Benchmark for C46H44N6O2 (P-1)

Volume
- calculated, SevenNet-0+D3(BJ) (machine-learned potential): 8.732 Å³/atom
- calculated, rVV10: 9.119 Å³/atom
- experiment: 9.35 Å³/atom (100 K, diffraction)